DFT results

Task: estimate the r²SCAN result for SrGeNb2O8 (space group #12) (remark: without LO-TO splitting).
Answer: maximum zone-center phonon frequency (no LO-TO splitting) 918 1/cm

Task: estimate the r²SCAN result for GeSiCSn (space group #9).
Answer: lowest ω_opt(Γ) (< 0 if imaginary) 102.4 1/cm

Task: estimate the PBE0 result for Au2LiNaF8 (space group #12) (+2.4% isotropic strain within the (001) plane).
Answer: cell volume per atom 15.2 Å^3/atom

Task: estimate the PBEsol+U result for V3Ba2O9 (space group #4).
Answer: largest on-site spin moment 1.008 μ_B

Task: estimate the MACE-MPA-0 (machine-learned potential) result for Y2AgC (space group R-3m) (remark: without LO-TO splitting).
Answer: maximum zone-center phonon frequency (no LO-TO splitting) 295 1/cm

Task: estimate the LDA (VWN) result for Ni5Fe (space group #189).
Answer: magnetization M 0.95 μB per atom

Q: What does LDA give for B20 cobalt monogermanide (space group #198)?
A: The formation energy per atom is -0.35 eV atom⁻¹.

Q: What does PBEsol+U give for Co4P4Se3S (space group #146)?
A: The conduction-band effective mass is 2.52 m_0.

Task: estimate the HSE result for delta-tungsten mononitride (space group #187) (remark: without LO-TO splitting).
Answer: maximum zone-center phonon frequency (no LO-TO splitting) 502 1/cm

Q: What does HSE give for SnGe5S2Te4 (space group #8)?
A: The cell volume per atom is 26.4 Å^3/atom.

Task: estimate the r²SCAN result for Al2Pt4TiY (space group #187).
Answer: electronic DOS in a window of about ±0.2 eV centered on the Fermi energy 0.623 states/eV per atom

Q: What does r²SCAN give for Al2Se5 (space group #87) (-1% isotropic strain within the (001) plane)?
A: The lattice parameter a is 7.355 Å, the lattice parameter c is 6.422 Å, the volumetric mass density is 4.291 g/cm³, the ⟨d_NN⟩ is 2.452 Å, the minimum distance from Al to its nearest neighbors is 2.416 Å and the longest Al bond length in the first coordination shell is 2.416 Å.

Q: What does HSE12s give for MgScInSi (space group Pmmm) (on the lattice of MgScInAl)?
A: The theoretical band-gap energy is 0.00 eV.

Task: estimate the GGA-PBEsol result for MgPd2Ga (space group P63/mmc).
Answer: electronic DOS in a window of about ±0.2 eV centered on the Fermi energy 0.422 states/eV per atom

Q: What does HSE give for Sc3La (space group #187)?
A: The θ_D^el is 257.5 K.

Task: estimate the HSE result for NiCoLaAs2 (space group #119) (uniaxial strain ∥ [001]: -1%).
Answer: theoretical band-gap energy 0.00 eV

Task: estimate the r²SCAN+D3(BJ) result for Al2AgLiSe3Te (space group #1) (remark: doubtful: it includes the strain energy of another functional's geometry).
Answer: formation energy referenced to the C2 phases of Li2Al2Se3Te and Ag2Al2Se3Te -1.880 meV per atom

Task: estimate the MS-PBEl result for HfTiMnIr (space group P4mm).
Answer: electronic DOS in a window of about ±0.2 eV centered on the Fermi energy 0.204 states/eV per atom and average Fermi velocity 3.908 10⁵ m/s

Task: estimate the PET-OMat-S (machine-learned potential) result for Ca4Pt (space group P2/m).
Answer: shear modulus (VRH average) 8.86 GPa, modulus of elasticity (Hill average) 23.14 GPa, Poisson's ratio ν_H in the Hill approximation 0.306, longitudinal acoustic velocity (polycrystalline average) 3.139 km/s, polycrystalline transverse sound velocity 1.661 km/s and θ_D^el 166.3 K

Q: What does GGA-PBEsol give for Tl2TeSeO6F2 (space group #6)?
A: The conduction-band effective mass is 0.74 m_0.

Q: What does GGA-PBEsol give for Ru4PtAl5 (space group P4/mmm) (on the lattice of Co4PtAl5)?
A: The electronic DOS in a window of about ±0.2 eV centered on the Fermi energy is 0.501 states/eV per atom.

Q: What does r²SCAN give for Ga3BAs4 (space group R3m)?
A: The lowest ω_opt(Γ) (< 0 if imaginary) is 55.57 1/cm, the directionally averaged lattice thermal conductivity κ_L at 300 K is 20.39 W/m-K, the κ_lat ⊥ c at 300 K is 21.10 W/m-K and the isotropic average of the lattice thermal conductivity tensor at 300 K in the absence of isotopic disorder is 20.78 W/m-K.

Q: What does HSE give for BaSrAl2Ga2O8 (space group P-3) (remark: doubtful: it includes the strain energy of another functional's geometry)?
A: The formation energy referenced to the P-31m phases of BaSrAl4O8 and BaSrGa4O8 is 0.148 meV per atom.

Q: What does GGA-PBEsol give for ScLu3Se3O4 (space group #38) (using the Lu3ScS3O4 cell parameters) (remark: doubtful: the k-mesh, or the interpolation on it, may be too coarse)?
A: The average electronic part of the relative permittivity is 14.88.

Task: estimate the vdW-DF-cx result for InAg2CaS4 (space group #121).
Answer: cell volume per atom 21.6 Å^3/atom

Task: estimate the GGA-PBEsol result for NbW2Mo9 (space group Immm) (+1.5% biaxial strain in the (010) plane, other dimensions held) (remark: without LO-TO splitting).
Answer: maximum zone-center phonon frequency (no LO-TO splitting) 259 1/cm

Task: estimate the GGA-PBEsol result for Pt3Hf2 (space group #139).
Answer: lowest ω_opt(Γ) (< 0 if imaginary) 75.53 1/cm

Task: estimate the HSE result for Ga5N2P2As (space group #160) (using the Al5N2P2As cell parameters).
Answer: theoretical band-gap energy 0.00 eV

Q: What does SCAN+rVV10 give for TeO2 (space group Aea2)?
A: The cell volume per atom is 14.0 Å^3/atom.
Experimentally, TeO2 (P41212) has a volume of 14.66 Å³/atom (diffraction).

Q: What does GGA-PBEsol give for NiWTi2 (space group #225)?
A: The incompressibility is 190 GPa.

Task: estimate the rVV10 result for MgGeS2 (space group #186).
Answer: directionally averaged hole effective mass (harmonic mean) 0.942 m_0, shear modulus (VRH average) 9.43 GPa, modulus of elasticity (Hill average) 26.35 GPa, elastic stiffness coefficient c11 61.96 GPa and elastic stiffness coefficient c12 45.39 GPa

Q: What does SOGGA11 give for CaAlAsO (space group P63mc)?
A: The cell volume per atom is 19.4 Å^3/atom.